First-principles data

According to PBE+D3(BJ), NbW2MoSe8 (P-6m2) has a volume per atom of 20.1 Å³/atom. At the PET-OMat-S (machine-learned potential) level, indium gallium aluminum arsenide (In$_3$Ga$_4$AlAs$_8$) (Pm, #6) (biaxial ε$_∥$ = +2%, (001) plane) shows a volume per atom of 26.6 Å³/atom. At the DFT-PBEsol level, edgarbaileyite (Hg$_6$Si$_2$O$_7$) shows a volume per atom of 16.9 Å³/atom. As measured, Hg6Si2O7 (C2/m) has a volume of 16.74 Å³/atom (diffraction). At the MACE-MPA-0 (machine-learned potential) level, Pd$_3$NiGe$_2$Si$_2$ (Pm, #6) (biaxial ε$_∥$ = +1%, (001) plane) shows a volume per atom of 15.0 Å³/atom. At the MACE-MPA-0 (machine-learned potential) level, Ru$_2$GeSi (P4/mmm, #123) (biaxial ε$_∥$ = +2%, (110) plane) shows a volume per atom of 13.4 Å³/atom. At the PET-OMat-S (machine-learned potential) level, GeHf$_5$N$_8$ (I-4, #82) shows a volume per atom of 14.7 Å³/atom. At the DFT-PBEsol level, RuCo (R-3m) (remark: not the ground state) shows a volume per atom of 11.8 Å³/atom. According to GFN1-xTB (tight binding), zirconium cobalt silicide (ZrCo$_6$Si$_6$) (P6/mmm, #191) has a volume per atom of 12.6 Å³/atom.